DFT results

monoclinic Sn2P2Se6 (tin hexaselenohypodiphosphate) (P2_1/c) by MS2 → cell length a 6.888 Å, cell parameter along the b axis 7.832 Å, cell parameter along the c axis 11.785 Å, lattice angle β 124.92 °; vs experiment: a = 6.808, b = 7.682, c = 11.667 Å (single crystal, 293 K, single-crystal X-ray diffraction, on the paper's own axes)
monoclinic neodymium dititanate (P2_1), lattice parameters and atomic positions from r2SCAN+rVV10 by r²SCAN (remark: of the electrons alone, at long wavelengths) → refractive index 2.26, refractive index anisotropy (Δn) 0.0992
orthorhombic NdScO3 (neodymium scandium oxide) (Pnma) by revPBE+D3 → volume per atom 13.0 Å3/atom; vs experiment: volume = 12.91 Å³/atom (diffraction)
α-NaFeO2-type KBiSe2, lattice parameters and atomic positions from r2SCAN+rVV10 by DD-RSH-CAM with spin-orbit coupling → calculated E_g 1.40 eV; vs experiment: optical gap = 1.09 eV (at room temperature, by diffuse reflectance, on a powder)
alunite (KAl3(SO4)2(OH)6) by r²SCAN → elastic tensor component C33 71.2 GPa, elastic tensor component C44 44.8 GPa, elastic tensor component C66 72.6 GPa
tetragonal Tl4CdI6 (P4/mnc) by rev-vdW-DF2 → cell length a 9.176 Å, cell parameter along the c axis 9.672 Å; vs experiment: a = 9.222, c = 9.603 Å (diffraction)
ErPdSb (F-43m) by B3LYP → elastic tensor component C33 134 GPa, elastic tensor component C44 49.2 GPa, elastic tensor component C66 49.2 GPa
monoclinic RbAuCl4 (rubidium tetrachloroaurate(III)) (C2/c) by r²SCAN+rVV10, corrected for spin-orbit coupling → ΔE_f -1.19 eV/atom; vs experiment: formation enthalpy = -1.06 eV/atom (isoperibol solution calorimetry)
NaYTe4O10 (P42/nbc) by r²SCAN0 → volume per atom 16.6 Å3/atom; vs experiment: volume = 16.82 Å³/atom (298 K, diffraction)
B19 TiPt by HSE06 → ΔE_f -1.04 eV/atom
hexagonal lanthanum oxysulphide by HSE06 → ΔE_f -3.33 eV/atom; vs experiment: formation enthalpy = -1724 kJ/mol (powder, average of compiled experimental values)
Tl2Cu2SnS4 (Ibam) by MS2 → cell length a 5.212 Å, cell parameter along the b axis 11.441 Å, cell parameter along the c axis 13.620 Å; vs experiment: a = 5.379, b = 11.268, c = 13.413 Å (175 K, diffraction, on the paper's own axes)
wurtzite-stannite Li2CdGeS4, r2SCAN-optimized structure by G0W0 and the Wannier-Mott model, for the lowest exciton, which may be dark or indirect (remark: with the binding by the Wannier–Mott model) → calculated opt. band gap 3.94 eV; vs experiment: band gap = 3.15 eV
monoclinic K2Si2O5 (dipotassium disilicate) (Cc) by HSE06+D3 → volume per atom 14.8 Å3/atom; vs experiment: volume = 15.15 Å³/atom (150 K, diffraction)
B2 caesium chloride by PBE+D3 → incompressibility 17 GPa; vs experiment: bulk modulus = 18.2 GPa (CsCl type, 300 K, adiabatic)
HgCdSBr (Cmmm) by r²SCANh → volume per atom 27.7 Å3/atom
stibnite Sb2S3 (Pnma) by revPBE+D3 → NAC-corrected ω_max at Γ 327 cm-1
tetragonal TmPO4 (thulium orthophosphate) (I4_1/amd) by r²SCANh (remark: the highest polar mode's) → zone-center transverse-optic mode frequency ω_TO 1084 cm-1
macedonite (lead titanium oxide) by vdW-DF-cx → ΔE_f -2.44 eV/atom; vs experiment: formation enthalpy = -1198.7 kJ/mol (macedonite, 298.15 K)
triclinic FeGe(OH)6 (P1) by r²SCAN+U → ΔE_f -1.36 eV/atom
GdC2 (I4/mmm) by r²SCAN0 → ΔE_f -0.25 eV/atom; vs experiment: formation enthalpy = -25 kcal/mol (298 K)
corundum-type Mg4Nb2O9 by r²SCAN → calculated direct gap E_g^dir 4.16 eV
C14 ScMn2 (P6_3/mmc) by HSE06+D3 → net magnetization 0.01 μB per atom
monoclinic Sr2YTaO6 (strontium yttrium tantalate) (P2_1/c) by r²SCANh → cell length a 5.797 Å, cell parameter along the b axis 5.871 Å, cell parameter along the c axis 10.052 Å, lattice angle β 125.04 °